DFT results

[GGA-PBEsol] Hf4Ta [P-3m1], at 0.5 GPa: DOS near EF (about ±0.2 eV) = 1.106 states/eV per atom
[PBE+U] monoclinic Cr2Hf4K2O13 [No. 12]: mean atomic volume = 14.3 A^3/atom
[GGA-PBEsol] monoclinic Br4InRb [No. 14]: heat of formation = -1.26 eV atom⁻¹
[PBE+D3(BJ)] rhombohedral AsB3Ga2N4 [No. 160], +2.4% equibiaxial strain in (0001): a-axis lattice constant = 2.784 Å, lattice constant c = 44.27 Å, density ρ = 5.076 g/cm3, mean nearest-neighbour (NN) spacing = 1.717 Å, smallest first-neighbour distance of gallium = 1.845 Å, maximum first-shell Ga–neighbour separation r_max = 2.005 Å
[r²SCAN] Sn2SeTe, sheet, +2% biaxial strain in its plane: CBM depth below vacuum = 3.48 eV
[GGA-PBE] orthorhombic Bi2FeO6Ti [No. 38]: density ρ = 6.552 g/cm3, mean nearest-neighbour (NN) spacing = 1.936 Å, a-axis lattice constant = 7.160 Å, cell parameter along the b axis = 6.321 Å, lattice constant c = 6.918 Å, average Ti-site bond length (6 nearest neighbors) = 2.222 Å
[vdW-DF-cx] monoclinic NNa2O6P [No. 6]: calculated bandgap = 3.14 eV
[rev-vdW-DF2] trigonal AlBN2 [No. 156]: mean atomic volume = 7.9 A^3/atom
[GGA-PBEsol] orthorhombic FeO4P [No. 63] (remark: doubtful: the average over energy may be far from the value at the Fermi level itself, and can even change the other way): DOS near EF (about ±0.4 eV) = 0.186 states/eV per atom, spin polarisation near the Fermi level = -14.32 %
[GGA-PBEsol] tetragonal AlLa2MnO6 [No. 123], at 8 gigapascals: mean atomic volume = 10.6 A^3/atom
[GGA-PBE] rhombohedral ordered In0.6Ga0.4P [No. 160]: calculated bandgap = 0.70 eV
[MACE-MPA-0 (machine-learned potential)] ErBi2O4Cl [P4/mmm]: stiffness matrix element C44 = 13.43 GPa, νH = 0.306, longitudinal wave velocity of the polycrystalline aggregate = 3.642 km/s, speed of sound (shear waves, polycrystal) = 1.924 km/s, θD from elastic constants = 248.6 K
[GGA-PBE] VMoGe4 [P21/m], -1% uniaxial strain along [100]: mean atomic volume = 16.0 A^3/atom
[HSE] trigonal Cr2K3NaO8: calculated direct band gap = 4.245 eV
[MS2] B1 PbS: νH = 0.273, longitudinal wave velocity of the polycrystalline aggregate = 3.723 km/s, speed of sound (shear waves, polycrystal) = 2.081 km/s, θD from elastic constants = 232.8 K [experiment: Poisson's ratio = 0.28 (galena, isotropic mean value for mineral), longitudinal speed of sound = 3.65 km/s (from the elastic moduli and density), transverse speed of sound = 1840 m/s (cubic, 298 K), Debye temperature = 220 K (calorimetric, average over 20-260 K)]
[PET-MAD-S 1.6 (machine-learned potential)] zincblende Si0.5Ge0.5, -0.8% equibiaxial strain in (110): mean atomic volume = 21.2 A^3/atom